With DFT-LDA, we obtain for W₂SnS₆ (P3m1) (+2.25% shear strain between [1-100] and [11-20]) a computed E_g of 0.00 eV. With HSE06@PBE, we obtain for w-BN (P6₃mc) (+2.4% uniaxial strain along [1-100], other dimensions held) a computed min. direct gap of 9.411 eV. In the lab, BN (hexagonal (layered), P63/mmc) shows a smallest direct gap of 6.42 eV (film, 300 K, photocurrent excitation spectroscopy). Calculations on B₃P₂As (I4̄m2) with DFT (PBEsol) yield a computed min. direct gap of 0.966 eV. Calculations on ordered Ge₀.₇₅Si₀.₂₅ (P6̄m2) (-2% uniaxial strain along [0001]) with GFN1-xTB (tight binding) yield an elastic strain energy of 3.566 meV/atom and a uniaxial stress σ (positive in tension) of -2.422 GPa. Calculations on Sc₂Si₂O₇ (C2/m) (on the lattice of In2Si2O7) with DFT (PBE) yield a conduction-band effective mass of 2.23 m_0. With DFT (PBE), we obtain for tetragonal AgGaS₂ (+3% biaxial strain in the (001) plane) an elastic strain energy of 6.930 meV/atom and an avg. in-plane stress (+ = tension) of 1.667 GPa. Calculations on W6Cr7 (R-3m) with TPSS yield an electronic DOS in a window of about ±0.4 eV centered on the Fermi energy of 1.053 states/eV per atom. Calculations on MgZn₂O₃ (P6₃mc) with PBE+D3 yield a computed min. direct gap of 1.434 eV. In experiments on MgZn2O3 (alloy, P63mc), the band gap is 3.99 eV (film, optical transmission). Calculations on Pb3BPO3 (P63/mmc) with DFT (PBEsol) (remark: without LO-TO splitting) yield a highest optical phonon frequency at Γ of 1185 cm⁻¹. Calculations on Hg3Sb2 (Pn-3m) (on the lattice of Cd3Sb2) with DFT-LDA (remark: doubtful) yield an electronic DOS in a window of about ±0.2 eV centered on the Fermi energy of 0.415 states/eV per atom. With DFT (PBE), we obtain for ordered TaW₀.₅Mo₁.₅C₃ (Cm) (+3% uniaxial strain along [001]) (remark: doubtful) a first-shell Mo bond distance (max.) of 2.439 Å. With DFT (PBE), we obtain for ordered Ba₀.₅Sr₀.₅Mg₂Bi₂ (P3̄m1) (+2.4% uniaxial strain along [1-100]) a direction-averaged hole mass m_h (harmonic mean) of 0.070 m_0, an elastic strain energy of 3.038 meV/atom and a uniaxial stress σ (positive in tension) of 1.212 GPa.